Calculated properties

hexagonal NbS₂Se₂W [P6̄m2, No. 187] by PBE+D3(BJ) -> energy of formation -0.86 eV per atom
trigonal C₂GeSnTa₂ [P3m1, No. 156] by PET-MAD-S 1.6 (machine-learned potential) -> shear modulus (Hill average) 39.74 GPa, Young's modulus (Hill average) 109.0 GPa, elastic constant C11 181.9 GPa, elastic constant C12 98.48 GPa, elastic constant C13 126.8 GPa, elastic constant C33 223.8 GPa
monoclinic CdHg₂Te₃ [C2, No. 5], +2.4% biaxial strain in the (001) plane by PET-MAD-S 1.6 (machine-learned potential) -> volume 34.2 Å³ per atom
rhombohedral AgLaO₂ [R3̄m, No. 166] by MS2 -> mean electron mass 0.64 electron masses
AuCu3-type LaSn₃ by rev-vdW-DF2 -> Poisson's ratio (Hill average) 0.309, longitudinal speed of sound in a polycrystal 3.445 km/s, transverse speed of sound in a polycrystal 1.812 km/s, elastic Debye temperature 196.6 K [experimental value: Debye temperature = 205 K (calorimetric, experimental value quoted from Bucher et al.)]
SnBiSbSe4 [R3m], -1% uniaxial strain along [0001] by r2SCAN -> mean transverse strain 0.307 %
cubic O₃RuSr by LDA -> net moment 0.19 μB per atom [experimental value: O3RuSr (orthorhombic perovskite, Pnma): saturation moment per atom = 0.28 μB]
tetragonal GeO₂ [I4₁/amd, No. 141] by GW (G0W0@PBE) -> computed smallest direct gap 4.571 eV [experimental value: GeO2 (rutile, P42/mnm): band gap = 4.68 eV]
cubic OSSn [P2₁3, No. 198] by PET-OMAD-S (machine-learned potential) -> volume 15.6 Å³ per atom
tetragonal AlO₄Ta [P4̄m2, No. 115] by PBEsol (remark: doubtful: it includes the strain energy of another functional's geometry) -> energy of formation -2.77 eV per atom
monoclinic GaMgN₄ScSn [Pm, No. 6] by PET-OMat-S (machine-learned potential) -> shear modulus (Hill average) 58.98 GPa, Young's modulus (Hill average) 153.6 GPa
ZrSiO4 [P-4m2] by MACE-MPA-0+D3(BJ) (machine-learned potential) -> volume 10.3 Å³ per atom [experimental value: ZrSiO4 (I41/amd): volume = 10.88 Å³/atom (diffraction)]
rhombohedral NaS₂Ti [R3̄m, No. 166], on the lattice of NaCrS2 by PBE -> computed band gap 0.00 eV
rhombohedral ordered Sn₀.₅Ge₀.₅O [R3̄m, No. 166] by PBE -> volume 15.0 Å³ per atom
rhodochrosite (MnCO3) [R-3c] by PET-OMat-S (machine-learned potential) -> volume 10.8 Å³ per atom [experimental value: volume = 10.32 Å³/atom (diffraction)]
tetragonal HfO₃Pb [P4mm, No. 99], on the lattice of PbTiO3 by PBEsol -> computed band gap 2.17 eV [experimental value: unstrained HfO3Pb (perovskite, Pbam): band gap = 3.4 eV (optical measurement)]
SnPtSe4 [C2/m], +2.4% biaxial strain in the (100) plane by r2SCAN+D3(BJ)-ATM -> density of states within about 0.2 eV of the Fermi level 0.148 states/eV per atom
trigonal ordered Sn₀.₅Ge₀.₂₅Si₀.₂₅ [P3m1, No. 156] by PBE (remark: without LO-TO splitting) -> top optical phonon 323 cm⁻¹
Sc2InGaO6 [R3], -2% uniaxial strain along [0001] by PBE -> mean electron mass 0.39 electron masses
KAsO2 [R-3m] by MACE-MPA-0 (machine-learned potential) (remark: without LO-TO splitting) -> top optical phonon 367 cm⁻¹
alpha-CsPbI3 [Pm-3m] by GW (G0W0@LDA) -> computed band gap 1.99 eV
rock-salt HLi by PBE -> energy of formation -0.42 eV per atom [experimental value: formation enthalpy = -90.64 kJ/mol (298 K, calorimetric)]
β-N₄Si₃, +1.6% biaxial strain in the (11-20) plane by PBEsol -> volume 10.7 Å³ per atom [experimental value: unstrained N4Si3 (P63/m): volume = 10.42 Å³/atom (diffraction)]
hexagonal AgCuGa₂O₄ [P6̄m2, No. 187] by PW91 -> computed smallest direct gap 1.185 eV